Calculated properties

compound & space group & system & theory & remark & result & experiment \\
\hline
InAgCoSe$_3$ & Cm & - & HSE & not the ground state & mean atomic volume 26.3 A^3/atom & - \\
Sn$_4$Pb$_2$TeSe$_5$ & C2 & - & GGA-PBEsol & doubtful: it relaxed to a cell whose proportions differ from the given one's by over 8% & formation energy per atom -0.44 eV atom⁻¹ & - \\
Ag5Cu & P-3m1 & - & optPBE-vdW & - & electronic density of states near the Fermi level (within about 0.2 eV) 0.278 states/eV per atom & - \\
Al$_4$Ni$_3$Fe & P4/mmm & - & EAM (force field) & - & mean atomic volume 13.3 A^3/atom & - \\
CdSb$_2$ & I4$_1$22 & +1.5% biaxial strain in the (110) plane & r²SCAN & doubtful: the gap is so narrow that the bands may be crossed or inverted & theoretical minimum direct energy gap 0.515 eV & - \\
TiMoN & P4/nmm & - & optB88-vdW & - & mean atomic volume 12.0 A^3/atom & - \\
GaFe$_3$N & Pm$\bar{3}$m & - & r²SCAN & doubtful: two programs disagree under PBEsol; without LO-TO splitting & highest-frequency Γ mode without LO–TO splitting 581 cm^-1 & - \\
AlV$_2$ & Cmcm & at 3 GPa & GGA-PBEsol & - & electronic density of states near the Fermi level (within about 0.2 eV) 0.881 states/eV per atom & - \\
MnCd$_2$S$_3$ & P6$_3$mc & +2% biaxial strain in the (11-20) plane & r2SCAN+rVV10 & not the ground state & max. atomic spin moment m$_s$ 4.481 μ_B & - \\
Al$_2$Ga$_2$As$_3$Sb & C2 & -3% biaxial strain in the (001) plane, other dimensions held & PET-OMAD-S+D3(BJ) (machine-learned potential) & without LO-TO splitting & highest-frequency Γ mode without LO–TO splitting 393 cm^-1 & - \\
SnRbP & P3m1 & - & GGA-PBEsol & - & C$_{13}$ 15.44 GPa; C$_{33}$ 46.42 GPa; C$_{44}$ 14.10 GPa; ν$_H$ 0.261; longitudinal sound speed in the polycrystalline material 3.519 km s⁻¹; S-wave velocity of the polycrystalline material 2.000 km s⁻¹ & - \\
Ca$_4$As$_2$HI & R$\bar{3}$m & - & PET-OMat-S (machine-learned potential) & without LO-TO splitting & highest-frequency Γ mode without LO–TO splitting 650 cm^-1 & - \\
CaCu2SiO4 & I-42m & - & GGA-PBEsol & - & minimum optical phonon frequency ω$_{min}$ at the Γ point (imaginary modes negative) -46.25 cm^-1 & - \\
In$_4$LiF$_5$ & I4/m & - & r2SCAN+rVV10 & - & mean atomic volume 16.2 A^3/atom & - \\
Al$_5$CuY$_3$ & P$\bar{6}$2m & - & LDA & - & formation energy per atom -0.53 eV atom⁻¹ & - \\
ZnCaAsCl & R$\bar{3}$m & - & HSE06+D3(BJ) & - & mean atomic volume 22.4 A^3/atom & - \\
NiZn$_5$O$_6$ & C2/m & +4.5% shear strain between [100] and [010] & r²SCAN & - & magnetic moment per atom 0.17 μ_B/atom & - \\
Zn$_2$Be$_2$Se$_3$Te & R3m & - & PET-OMAD-S (machine-learned potential) & - & shear modulus (VRH average) 31.40 GPa; E$_{VRH}$ 80.81 GPa; C$_{11}$ 104.6 GPa; C$_{12}$ 41.90 GPa; C$_{13}$ 36.00 GPa; C$_{33}$ 134.1 GPa & - \\
Pb$_2$Cu$_2$ScCa & P$\bar{3}$m1 & - & optB86b-vdW & - & mean atomic volume 21.9 A^3/atom & - \\
RhB & P63/mmc & - & GGA-PBEsol & - & electronic density of states near the Fermi level (within about 0.2 eV) 0.128 states/eV per atom; shear modulus (VRH average) 116.7 GPa; E$_{VRH}$ 310.3 GPa; C$_{11}$ 471.6 GPa; C$_{12}$ 218.5 GPa; C$_{13}$ 261.7 GPa & - \\
NiCoO2 & R-3m & +2.4% biaxial strain in the (0001) plane & GGA-PBEsol & - & mean atomic volume 9.6 A^3/atom & - \\
HfCdAg$_2$Se$_2$Te$_2$ & Fmm2 & - & GGA-PBEsol & - & mean atomic volume 29.5 A^3/atom & - \\
chalcopyrite GaCuSe$_2$ & I$\bar{4}$2d & - & HISS & - & theoretical minimum direct energy gap 1.824 eV & band gap = 1.67 eV (chalcopyrite, direct) \\
InNa$_3$P$_2$ & Ibam & -1% biaxial strain in the (001) plane & r²SCAN & - & mean atomic volume 24.4 A^3/atom & unstrained InNa3P2 (P21/c): volume = 22.15 Å³/atom (diffraction) \\
GaInNa$_2$S$_4$ & I$\bar{4}$2m & - & GGA-PBEsol & - & formation energy per atom -0.88 eV atom⁻¹ & - \\
PtRh & P4/mmm & - & OFR2 & doubtful & Fermi-surface average of v$_F$ 3.920 10⁵ m/s & - \\
RbCsSe & F$\bar{4}$3m & - & HSE & - & unit-cell edge length a 8.276 angstrom; ρ 3.484 g/cm^3; mean nearest-neighbour distance 3.584 angstrom & - \\
Ba2SrCa7Zn2 & I4mm & - & HSE & - & formation energy per atom -0.03 eV atom⁻¹ & - \\
GeHf$_2$SiSb$_2$ & P$\bar{4}$m2 & on the lattice of GeNb2SiSb2 & WC & - & theoretical E$_{gap}$ 0.00 eV & - \\
CdAg$_2$GeS$_2$Se$_2$ & Fmm2 & on the lattice of Ag2CdSnS2Se2 & SevenNet-l3i5 (machine-learned potential) & - & minimum optical phonon frequency ω$_{min}$ at the Γ point (imaginary modes negative) 34.60 cm^-1 & - \\
Sr$_2$Ba$_3$N$_2$S$_2$ & Cm & - & HSE & - & B$_0$ 41 GPa & - \\
Al$_2$AgB$_6$ & P6/mmm & - & PET-OMat-S (machine-learned potential) & - & minimum optical phonon frequency ω$_{min}$ at the Γ point (imaginary modes negative) 163.8 cm^-1 & - \\